{"compound": "Hg7S2Te5", "space_group": "Cm, #8", "method": "Stillinger-Weber (force field)", "polycrystalline shear modulus in the Voigt-Reuss-Hill approximation [GPa]": 15.79, "E_Hill [GPa]": 42.66, "polycrystalline Poisson's ratio ν (Hill average)": 0.351, "isotropic aggregate V_P [km/s]": 2.920, "transverse wave speed c_T in a polycrystalline solid [km/s]": 1.399, "Debye temperature Θ_D from the average sound velocity [K]": 149.1}
{"compound": "CdMg3SeTe3", "space_group": "Pmm2", "method": "DFT-PBEsol", "polycrystalline shear modulus in the Voigt-Reuss-Hill approximation [GPa]": 12.67, "E_Hill [GPa]": 34.38, "polycrystalline Poisson's ratio ν (Hill average)": 0.356, "isotropic aggregate V_P [km/s]": 3.668, "transverse wave speed c_T in a polycrystalline solid [km/s]": 1.732, "Debye temperature Θ_D from the average sound velocity [K]": 183.2}
{"compound": "manganese vanadium oxide MnVO4", "space_group": "Cmmm, #65", "method": "MACE-MPA-0 (machine-learned potential)", "polycrystalline shear modulus in the Voigt-Reuss-Hill approximation [GPa]": 71.70, "E_Hill [GPa]": 183.7}
{"compound": "Ge2N4Sn", "space_group": "P21/m, #11", "method": "DFT-PBEsol", "polycrystalline shear modulus in the Voigt-Reuss-Hill approximation [GPa]": 54.48, "E_Hill [GPa]": 146.8, "maximum zone-centre vibrational frequency of the computational cell [1/cm]": 881.4, "E_mix (ref. Sn3N4 and Ge3N4, both P63/m) [meV per atom]": 34.87}
{"compound": "Bi4S3Se3", "space_group": "P2/m, #10", "method": "SevenNet-l3i5+D3(BJ) (machine-learned potential)", "polycrystalline shear modulus in the Voigt-Reuss-Hill approximation [GPa]": 15.39, "E_Hill [GPa]": 39.37, "maximum zone-centre vibrational frequency of the computational cell [1/cm]": 230.6, "E_mix (ref. Bi2Se3 and Bi2S3, both R-3m) [meV per atom]": 6.642}
{"compound": "BN", "space_group": "P-6m2", "method": "DFT (LDA)", "polycrystalline shear modulus in the Voigt-Reuss-Hill approximation [GPa]": 105.1, "E_Hill [GPa]": 257.6, "elastic stiffness c11 [GPa]": 969.8, "elastic stiffness c12 [GPa]": 239.8, "elastic stiffness c13 [GPa]": -0.29, "elastic stiffness c33 [GPa]": 41.74, "measured": "BN (cubic, F-43m): shear modulus 405 GPa (polycrystal, 298 K); BN (phase not stated): Young's modulus 33.9 GPa (ceramic, 296 K, hot-pressed, perpendicular orientation)"}
{"compound": "GeN8Si4Zr", "space_group": "Pm, #6", "method": "GFN1-xTB (tight binding)", "remark": "doubtful: the cell is unstable against strain in DFT", "polycrystalline shear modulus in the Voigt-Reuss-Hill approximation [GPa]": 56.27, "E_Hill [GPa]": 145.7, "polycrystalline Poisson's ratio ν (Hill average)": 0.295, "isotropic aggregate V_P [km/s]": 7.048, "transverse wave speed c_T in a polycrystalline solid [km/s]": 3.803, "Debye temperature Θ_D from the average sound velocity [K]": 554.6}
{"compound": "Sn2Ge3Si3", "space_group": "P3m1", "method": "GFN1-xTB (tight binding)", "polycrystalline shear modulus in the Voigt-Reuss-Hill approximation [GPa]": 28.33, "E_Hill [GPa]": 74.72, "elastic stiffness c11 [GPa]": 107.3, "elastic stiffness c12 [GPa]": 50.12, "elastic stiffness c13 [GPa]": 43.18, "elastic stiffness c33 [GPa]": 131.3}
{"compound": "Bi4Se2S3Te", "space_group": "Cm", "method": "PET-OMat-S+D3(BJ) (machine-learned potential)", "polycrystalline shear modulus in the Voigt-Reuss-Hill approximation [GPa]": 15.93, "E_Hill [GPa]": 40.07, "maximum zone-centre vibrational frequency of the computational cell [1/cm]": 232.4, "E_mix (ref. Bi4Se5Te and Bi4S5Te, both C2/m) [meV per atom]": -1.037}
{"compound": "As2GaIn3N2", "space_group": "Pm, #6", "method": "PET-MAD-S 1.6 (machine-learned potential)", "polycrystalline shear modulus in the Voigt-Reuss-Hill approximation [GPa]": 38.79, "E_Hill [GPa]": 101.5, "maximum zone-centre vibrational frequency of the computational cell [1/cm]": 574.3, "E_mix (ref. In3GaN4 and In3GaAs4, both Pm) [meV per atom]": 148.8}
{"compound": "Cd4SeTe3", "space_group": "P-43m, #215", "method": "bond-order (force field)", "polycrystalline shear modulus in the Voigt-Reuss-Hill approximation [GPa]": 17.70, "E_Hill [GPa]": 46.35, "E_mix (ref. CdTe and CdSe, both F-43m) [meV per atom]": 9.449, "polycrystalline Poisson's ratio ν (Hill average)": 0.309, "isotropic aggregate V_P [km/s]": 3.307, "transverse wave speed c_T in a polycrystalline solid [km/s]": 1.739}
{"compound": "Cd2STe", "space_group": "P3m1, #156", "method": "PET-OMat-S+D3(BJ) (machine-learned potential)", "polycrystalline shear modulus in the Voigt-Reuss-Hill approximation [GPa]": 11.89, "E_Hill [GPa]": 32.90, "elastic stiffness c11 [GPa]": 65.02, "elastic stiffness c12 [GPa]": 40.86, "elastic stiffness c13 [GPa]": 34.01, "elastic stiffness c33 [GPa]": 75.13}
{"compound": "Ge2O6Sn", "space_group": "C2, #5", "method": "rigid-ion Morse (force field)", "polycrystalline shear modulus in the Voigt-Reuss-Hill approximation [GPa]": 13.41, "E_Hill [GPa]": 26.48, "maximum zone-centre vibrational frequency of the computational cell [1/cm]": 1012, "polycrystalline Poisson's ratio ν (Hill average)": -0.013, "isotropic aggregate V_P [km/s]": 2.695, "transverse wave speed c_T in a polycrystalline solid [km/s]": 1.918}
{"compound": "cesium rubidium tin fluoride CsRbSnF6", "space_group": "P3m1, #156", "method": "DFT-PBEsol", "polycrystalline shear modulus in the Voigt-Reuss-Hill approximation [GPa]": 10.68, "E_Hill [GPa]": 27.78, "elastic stiffness c11 [GPa]": 42.79, "elastic stiffness c12 [GPa]": 18.37, "elastic stiffness c13 [GPa]": 14.74}
{"compound": "Al4GaIn2N8Sc", "space_group": "Cm, #8", "method": "PET-OMAD-S+D3(BJ) (machine-learned potential)", "polycrystalline shear modulus in the Voigt-Reuss-Hill approximation [GPa]": 74.64, "E_Hill [GPa]": 196.0, "maximum zone-centre vibrational frequency of the computational cell [1/cm]": 736.9, "E_mix (ref. InGaAl2N4 and InScAl2N4, both Pm) [meV per atom]": 5.380, "polycrystalline Poisson's ratio ν (Hill average)": 0.313, "isotropic aggregate V_P [km/s]": 7.503}
{"compound": "Ge5N8Si", "space_group": "I-4, #82", "method": "revPBE+D3(BJ)", "polycrystalline shear modulus in the Voigt-Reuss-Hill approximation [GPa]": 107.3, "E_Hill [GPa]": 270.0, "elastic stiffness c11 [GPa]": 259.9, "elastic stiffness c12 [GPa]": 148.0}
{"compound": "Pb6SSe5", "space_group": "C2/m, #12", "method": "MACE-MPA-0 (machine-learned potential)", "polycrystalline shear modulus in the Voigt-Reuss-Hill approximation [GPa]": 21.96, "E_Hill [GPa]": 56.56, "polycrystalline Poisson's ratio ν (Hill average)": 0.288, "isotropic aggregate V_P [km/s]": 3.079, "transverse wave speed c_T in a polycrystalline solid [km/s]": 1.681, "Debye temperature Θ_D from the average sound velocity [K]": 180.2}
{"compound": "CuAu-ordered Ga2SbAs", "space_group": "P-4m2", "method": "PET-MAD-S 1.6 (machine-learned potential)", "polycrystalline shear modulus in the Voigt-Reuss-Hill approximation [GPa]": 34.96, "E_Hill [GPa]": 86.83, "E_mix (ref. GaSb and GaAs, both F-43m) [meV per atom]": 26.98, "polycrystalline Poisson's ratio ν (Hill average)": 0.242, "isotropic aggregate V_P [km/s]": 4.355, "transverse wave speed c_T in a polycrystalline solid [km/s]": 2.541}
{"compound": "GeSiTi2", "space_group": "P21/m, #11", "method": "PET-MAD-S 1.6 (machine-learned potential)", "polycrystalline shear modulus in the Voigt-Reuss-Hill approximation [GPa]": 79.60, "E_Hill [GPa]": 198.4}
{"compound": "Br2Cd3Cl4", "space_group": "P-1, #2", "method": "PET-MAD-S 1.6+D3(BJ) (machine-learned potential)", "polycrystalline shear modulus in the Voigt-Reuss-Hill approximation [GPa]": 10.88, "E_Hill [GPa]": 27.96, "maximum zone-centre vibrational frequency of the computational cell [1/cm]": 222.3, "E_mix (ref. CdCl2 and CdBr2, both R-3m) [meV per atom]": 2.794, "polycrystalline Poisson's ratio ν (Hill average)": 0.285}
{"compound": "AsIn4N2Sb", "space_group": "Pmm2, #25", "method": "PET-MAD-S 1.6 (machine-learned potential)", "polycrystalline shear modulus in the Voigt-Reuss-Hill approximation [GPa]": 28.03, "E_Hill [GPa]": 75.16, "maximum zone-centre vibrational frequency of the computational cell [1/cm]": 457.6}
{"compound": "intermetallic EuAg3Au2", "space_group": "Cmmm, #65", "method": "MACE-MPA-0 (machine-learned potential)", "polycrystalline shear modulus in the Voigt-Reuss-Hill approximation [GPa]": 26.78, "E_Hill [GPa]": 71.39, "maximum zone-centre vibrational frequency of the computational cell [1/cm]": 167.3, "E_mix (ref. EuAu5 and EuAg5, both P6/mmm) [meV per atom]": -21.70, "polycrystalline Poisson's ratio ν (Hill average)": 0.333, "isotropic aggregate V_P [km/s]": 3.116}
{"compound": "L12 Pd3Pt", "method": "EAM (force field)", "polycrystalline shear modulus in the Voigt-Reuss-Hill approximation [GPa]": 60.22, "E_Hill [GPa]": 166.7, "ΔE_mix vs. Fm-3m Pd and Fm-3m Pt [meV per atom]": 21.33, "polycrystalline Poisson's ratio ν (Hill average)": 0.384, "isotropic aggregate V_P [km/s]": 4.685, "transverse wave speed c_T in a polycrystalline solid [km/s]": 2.031}
{"compound": "CN2Zr3", "space_group": "Immm, #71", "method": "PET-OMat-S (machine-learned potential)", "polycrystalline shear modulus in the Voigt-Reuss-Hill approximation [GPa]": 149.0, "E_Hill [GPa]": 368.5}
{"compound": "indium gallium selenide InGaSe2", "space_group": "P-3m1, #164", "method": "PET-OMat-S+D3(BJ) (machine-learned potential)", "polycrystalline shear modulus in the Voigt-Reuss-Hill approximation [GPa]": 15.49, "E_Hill [GPa]": 39.56, "elastic stiffness c11 [GPa]": 71.77, "elastic stiffness c12 [GPa]": 24.22, "elastic stiffness c13 [GPa]": 11.79, "elastic stiffness c33 [GPa]": 41.27}
{"compound": "intermetallic CoPd2Ni", "space_group": "Cmmm, #65", "method": "PET-OMat-S (machine-learned potential)", "polycrystalline shear modulus in the Voigt-Reuss-Hill approximation [GPa]": 74.91, "E_Hill [GPa]": 193.6, "maximum zone-centre vibrational frequency of the computational cell [1/cm]": 244.0, "polycrystalline Poisson's ratio ν (Hill average)": 0.292, "isotropic aggregate V_P [km/s]": 4.959, "transverse wave speed c_T in a polycrystalline solid [km/s]": 2.687}
{"compound": "Ta5NbFe7", "space_group": "R3m", "method": "SevenNet-l3i5 (machine-learned potential)", "polycrystalline shear modulus in the Voigt-Reuss-Hill approximation [GPa]": 72.45, "E_Hill [GPa]": 195.1, "maximum zone-centre vibrational frequency of the computational cell [1/cm]": 320.4, "E_mix (ref. Ta6Fe7 and Nb6Fe7, both R-3m) [meV per atom]": -5.219, "polycrystalline Poisson's ratio ν (Hill average)": 0.347, "isotropic aggregate V_P [km/s]": 4.945}
{"compound": "aluminum indium gallium antimonide AlIn2Ga3Sb6", "space_group": "P31m, #157", "method": "DFT-PBEsol", "remark": "doubtful: the k-mesh, or the interpolation on it, may be too coarse", "polycrystalline shear modulus in the Voigt-Reuss-Hill approximation [GPa]": 22.75, "E_Hill [GPa]": 58.97, "polycrystalline Poisson's ratio ν (Hill average)": 0.296, "theoretical Vickers hardness (H_v, empirical model) [GPa]": 3.436, "isotropic aggregate V_P [km/s]": 3.808, "transverse wave speed c_T in a polycrystalline solid [km/s]": 2.050}
{"compound": "barium scandium tantalum oxide Ba2ScTaO6", "space_group": "Amm2, #38", "method": "DFT-PBE", "polycrystalline shear modulus in the Voigt-Reuss-Hill approximation [GPa]": 73.16, "E_Hill [GPa]": 181.9}
{"compound": "AlAsIn2N2", "space_group": "Cm, #8", "method": "PET-MAD-S 1.6 (machine-learned potential)", "polycrystalline shear modulus in the Voigt-Reuss-Hill approximation [GPa]": 45.14, "E_Hill [GPa]": 119.1, "maximum zone-centre vibrational frequency of the computational cell [1/cm]": 684.1, "E_mix (ref. In2AlN3 and In2AlAs3, both Cmc21) [meV per atom]": 187.3, "polycrystalline Poisson's ratio ν (Hill average)": 0.320, "theoretical Vickers hardness (H_v, empirical model) [GPa]": 6.816}
{"compound": "Cs6CuAgO2", "space_group": "P-6m2", "method": "MACE-MPA-0 (machine-learned potential)", "polycrystalline shear modulus in the Voigt-Reuss-Hill approximation [GPa]": 2.75, "E_Hill [GPa]": 7.31, "maximum zone-centre vibrational frequency of the computational cell [1/cm]": 264.2, "E_mix (ref. Cs3AgO and Cs3CuO, both P63/mmc) [meV per atom]": 1.742, "polycrystalline Poisson's ratio ν (Hill average)": 0.331}
{"compound": "cubic perovskite F3KMn", "space_group": "Pm-3m, #221", "method": "PET-OMat-S+D3(BJ) (machine-learned potential)", "polycrystalline shear modulus in the Voigt-Reuss-Hill approximation [GPa]": 29.53, "E_Hill [GPa]": 76.89, "elastic stiffness c11 [GPa]": 119.8, "elastic stiffness c12 [GPa]": 37.10, "elastic stiffness c44 [GPa]": 23.50, "polycrystalline Poisson's ratio ν (Hill average)": 0.302, "measured": "shear modulus 32.5 GPa (VRH average of elastic constants of Aleksandrov et al.), C11 115.3 GPa (perovskite, 293 K, sound velocity), C12 39.7 GPa (perovskite, 293 K, sound velocity), C44 27.27 GPa (perovskite, 293 K, sound velocity), Poisson's ratio 0.294 (cubic perovskite, 298 K, Hill average of single-crystal elastic constants, ultrasonic pulse)"}